Calculated properties

Within DFT-HSE06, monoclinic Na₂BiInTe₄ (sodium bismuth indium telluride) [P2/m, no. 10] is found to have a theoretical electronic band gap of 0.59 eV.
Within PET-MAD-S 1.6 (machine-learned potential), Cd2Zn2SSe3 [Amm2] is found to have a cell volume per atom of 24.8 Å³ per atom.
Within rev-vdW-DF2, cubic intermetallic MgLaScIn [F4̄3m, no. 216] is found to have an E_form of -0.29 eV/atom.
Within DFT-HSE06, monoclinic GeSi₃ [P2/m, no. 10] ((010)-plane biaxial strain: -1.5%) (remark: without LO-TO splitting) is found to have a highest phonon wavenumber at q = 0 (without LO–TO splitting) of 526 cm⁻¹. In experiments on Si0.75Ge0.25 (diamond-type random alloy, Fd-3m), the highest zone-centre phonon is 502 cm⁻¹ (film, 300 K, Raman scattering).
Ti4PtAg [P4/mmm] was studied in DFT-r2SCAN, where its cell volume per atom equals 16.6 Å³ per atom.
Within rMS-RPBEl, orthorhombic intermetallic NbPt₂ [Immm, no. 71] (uniaxial [010] strain of +1%) is found to have a density of states within about 0.2 eV of the Fermi energy of 0.506 states/eV per atom, a mean Fermi velocity ⟨v_F⟩ of 6.509 10⁵ m/s, an E_strained − E_unstrained of 1.114 meV/atom and a uniaxial stress σ (positive in tension) of 2.340 GPa.
Be3ZnSeTe3 [Pm] (-1% biaxial strain in the (100) plane) was studied in DFT-PBEsol, where its E_strained − E_unstrained equals 1.937 meV/atom and its ⟨σ_∥⟩ (tension positive) equals -1.424 GPa.
Within PBEsol+D3(BJ), hexagonal KAlGe (potassium aluminum germanide) [P6̄m2, no. 187] is found to have an E_form of -0.11 eV/atom.
rhombohedral Na₂TlInF₆ (sodium thallium indium fluoride) [R3, no. 146] (+3% [0001]/[112̄0] shear strain) was studied in SevenNet-0 (machine-learned potential), where its E_strained − E_unstrained equals 0.550 meV/atom and its shear stress equals 0.343 GPa.
Within DFT-HSE06, orthorhombic InAlN₂ (indium aluminum nitride) [Pmm2, no. 25] is found to have a theoretical direct gap E_g,dir of 2.000 eV. In experiments on Al0.5In0.5N (alloy, wurtzite, P63mc), the optical gap is 2.56 eV (film, sputtered on sapphire, degenerate n-type 10^20-10^21 cm-3, Burstein-Moss shifted).
monoclinic Sc₂SnTe (scandium tin telluride) [C2/m, no. 12] was studied in PET-OMAD-S (machine-learned potential), where its maximum zone-centre phonon frequency ω_max of the modelled cell equals 232.7 cm⁻¹.
trigonal BaCaCu₂P₂ (barium calcium copper phosphide) [P3̄m1, no. 164] was studied in r²SCAN+SOC, where its cell volume per atom equals 20.7 Å³ per atom.
Within AM05, zinc-blende CdSe [F-43m] (-2.4% uniaxial strain along [111], other dimensions held) is found to have an E_strained − E_unstrained of 4.221 meV/atom and a uniaxial stress σ (positive in tension) of -2.034 GPa.
Within PET-OMAD-S (machine-learned potential), MgBePN3 [Cm] is found to have a Hill-averaged shear modulus G_H of 92.87 GPa, an E_VRH of 235.8 GPa, a maximum zone-centre phonon frequency ω_max of the modelled cell of 1071 cm⁻¹, an alloy formation enthalpy from the Cmc21 parent compounds Mg₂PN₃ and Be₂PN₃ of 116.9 meV/atom, a Poisson's ratio (Voigt–Reuss–Hill average) of 0.270 and a polycrystalline P-wave velocity of 9.746 km/s.
monoclinic Hf₂ZrSeS₅ [Cm, no. 8] was studied in mBEEF, where its E_form equals -1.60 eV/atom.
tetragonal CaAgSbO₄ [I4̄, no. 82] was studied in DFT-HSE06, where its E_form equals -1.50 eV/atom.
tetragonal Ca₂SSe [P4/mmm, no. 123] ((001)-plane biaxial strain: +0.75%) was studied in r²SCAN0, where its theoretical electronic band gap equals 4.22 eV.
wurtzite ZnSe ((112̄0)-plane biaxial strain: +1%) was studied in PET-OMat-S (machine-learned potential), where its E_strained − E_unstrained equals 1.494 meV/atom and its ⟨σ_∥⟩ (tension positive) equals 1.037 GPa.
Within DFT-r2SCAN, monoclinic Cs₂Cd₂SnTe₄ (cesium cadmium tin telluride) [C2/m, no. 12] (-3% axial strain along [100] at fixed cross-section) is found to have a mean NN distance of 3.095 Å, a shortest Te–X distance (X in the first shell) of 2.763 Å and a longest center-to-vertex distance in the Te coordination polyhedron of 3.258 Å.
Within rVV10, orthorhombic BS [Fmm2, no. 42] is found to have an E_form of -0.48 eV/atom.
Within TPSS, monoclinic Sr₂Ca₂Mg₂AsP₃ [Cm, no. 8] (+0.75% [001]/[010] shear strain) is found to have a theoretical electronic band gap of 1.16 eV.
Within DFT-r2SCAN, AgSiAs [R3m] is found to have a cell volume per atom of 23.0 Å³ per atom.
trigonal Ga₃Al₃TeSe₂S₃ [P31m, no. 157] ((0001)-plane biaxial strain: +1%) was studied in r²SCAN+D3(BJ), where its E_strained − E_unstrained equals 1.855 meV/atom and its ⟨σ_∥⟩ (tension positive) equals 1.209 GPa.
Within TASK, cubic Cs₂KIrO₆ (cesium potassium iridium oxide) [Fm3̄m, no. 225] (remark: doubtful) is found to have a direction-averaged hole mass m_h (harmonic mean) of 6.968 mₑ.